## Nb-Pt-Ni compound Nb₂PtNi in P4/mmm, #123, substitutional palladium on the nickel site, substituted fraction x = 1/8
DFT-r2SCAN results
a-axis length: 3.897 Å
unit-cell parameter c: 4.026 Å
average distance from the dopant site to its 12 nearest neighbors: 2.817 Å
change in average atomic volume: 0.824 %

## Ca2Rh2In7Sn in P1, close pair
r²SCAN+rVV10 results
remark: doubtful
energy change ΔE on forming the pair from isolated defects: 0.261 eV

## Hf-Ti-Pt compound HfTiPt₃ in Cmcm, #63
DFT-PBEsol results
electronic DOS in a window of about ±0.4 eV centered on the Fermi energy: 0.596 states/eV per atom
enthalpy of mixing ΔH_mix from the I4/mmm end members Hf₂Pt₃ and Ti₂Pt₃: 9.241 meV atom⁻¹

## TiVAl2 in P4/mmm, Sc substituting for Ti, 1 in 9
r²SCAN+D3(BJ)-ATM results
electronic DOS in a window of about ±0.4 eV centered on the Fermi energy: 0.693 states/eV per atom

## Ta-Pd-Cu compound TaPdCu₄ in F4̄3m, #216, neutral copper-site vacancy, 24 atoms per supercell
DFT-PBEsol results
electronic DOS in a window of about ±0.4 eV centered on the Fermi energy: 0.445 states/eV per atom

## Fe-Pt-Ni compound FePt₂Ni in I4̄m2, #119, (100) surface, 9.3 Å thin film
HISS results
net spin moment: 1.27 Bohr magnetons per atom

## Mg₂SeTe in R3̄m, #166, (112̄0) surface, 10.0 Å thin film
sX-LDA results
ionisation energy: 5.16 eV

## BaSrBiAt in R3m, #160
PET-MAD-S 1.6 (machine-learned potential) results
bulk elastic modulus: 21 GPa

## NiAs-type IrSn, (100) surface, 10.0 Å thin film
SOGGA results
WF: 4.69 eV

## Mg₅NiO₆ (magnesium nickel oxide) in C2/m, #12, neutral oxygen-site vacancy (site 1 of 2), 36 atoms per supercell
DFT-r2SCAN results
net spin magnetic moment per cell: 6 μB
largest on-site spin moment: 1.643 μB

## FeCr2Se4 in C2/m, (010) surface, 7.2 Å film
DFT-HSE06 results
net spin moment: 1.43 Bohr magnetons per atom

## NbTi₂Si₂C₅ in P3m1, #156, substitutional boron on the carbon site (next to 3 Si and 1 Ti), substituted fraction x = 1/15
DFT-PBEsol results
energy of substitution: 0.66 eV

## CaF2-type cobalt disilicide, substitutional rhodium on the silicon site, substituted fraction x = 1/16
vdW-DF3-opt2 results
electronic DOS in a window of about ±0.4 eV centered on the Fermi energy: 0.368 states/eV per atom

## Ti₃VC₂N₂ in P4/mmm, #123
PBEsol+DMFT results
maximum long-time d-shell magnetic moment in the paramagnetic phase: 0.299 μB
largest equal-time local magnetic moment of any d shell: 1.752 μB

## In2SeS in P-3m1
rev-vdW-DF2 results
calculated maximum gap around the Fermi energy: 0.431 eV
calculated energy gap between occupied and unoccupied states: 0.431 eV

## HfGeO4 in P-421m, (100) surface, 11.6 Å film
DFT-PBEsol results
surface formation energy: 1.15 J/m²

## Nb-Mo-Cu-Al compound NbMo₃Cu₂Al₆ in P3m1, #156
DFT-HSE06 results
calculated VBM–CBM gap: 0.00 eV

## Pb₅CdS₆ (lead cadmium sulfide) in C2/m, #12
DFT-r2SCAN results
minimum nearest-neighbour distance: 2.754 Å

## CaPdAs₂ (calcium palladium arsenide) in Cmcm, #63, (001) surface, 4.6 Å thin film
DFT-r2SCAN results
calculated VBM–CBM gap: 0.00 eV

## InGaAsSb in Cm, #8, (010) surface, 8.6 Å thin film
DFT-HSE06 results
calculated VBM–CBM gap: 1.49 eV

## HfSe3 in P21/m
DFT-r2SCAN results
calculated maximum gap around the Fermi energy: 0.532 eV
calculated energy gap between occupied and unoccupied states: 0.532 eV
experiment: band gap 1.02 eV

## YbMgGe in Pnma, neutral Ge vacancy, 24-atom cell, from the pure elements
DFT-PBEsol results
E_form: 2.69 eV

## Ce-Ni-Al compound CeNi₂Al₃ in P6/mmm, #191, substitutional lutetium on the cerium site, substituted fraction x = 1/6
r²SCAN+rVV10+SOC results
electronic DOS in a window of about ±0.4 eV centered on the Fermi energy: 1.077 states/eV per atom

## ScAlGe (scandium aluminum germanide) in C2/m, #12, (100) surface, 8.2 Å thin film
DFT-HSE06 results
remark: doubtful: it includes the strain energy of another functional's geometry
surface formation energy: 0.98 J/m²